Simulation summary

Compound, Space group, System, Theory, Remark, Result, experiment
tetragonal SiS2, I-42d, -, WC, -, average volume per atom 22 A^3/atom, volume 21.34 Å³/atom (diffraction)
monoclinic ZrO2, P21/c, -0.8% equibiaxial strain in (010), PBEsol, doubtful, hole effective mass m_h* harmonically averaged over directions 2.603 m₀, -
MnCo2Ge, Fm-3m, -, revPBE, -, calculated band gap 0.0 eV, "band gap 0 eV (L21 Heusler, metallic, no gap)"
CaV2P4O14, P-1, -, PBE+U, -, formation energy -2.8 eV per atom, -
CuAu-type NaBi, -, -, PBE, without LO-TO splitting, maximum zone-center phonon frequency (no LO-TO splitting) 154 cm-1, -
hcp Cu, P63/mmc, -, PBE, -, average volume per atom 12 A^3/atom, Cu (Fm-3m): volume 11.81 Å³/atom (diffraction)
ordered In0.5Ga0.5As0.5Sb0.5, R3m, -4.5% equibiaxial strain in (0001), PBE+D3(BJ), -, calculated band gap 0.0 eV, -
La4Mn3FeSi4, I-42m, -, PBEsol, -, formation energy -0.5 eV per atom, -
TaIrSi, Pnma, -, PET-OMAD-S (machine-learned potential), -, formation energy -0.8 eV per atom, -
ordered Cd0.25Zn0.75Se0.5Te0.5, Pm, -2.4% equibiaxial strain in (001), r2SCAN, -, first-shell Te bond distance (max.) 2.790 Å; (001) out-of-plane strain 1.982 %, -
Hf5CP4, R-3m, -, MACE-MPA-0 (machine-learned potential), -, lowest Γ-point phonon frequency excluding acoustic modes (imaginary reported as negative) 48.56 cm-1, -
BiSb3Se3Te3, -, sheet, PBE, doubtful, hole effective mass m_h* harmonically averaged over directions 0.312 m₀, -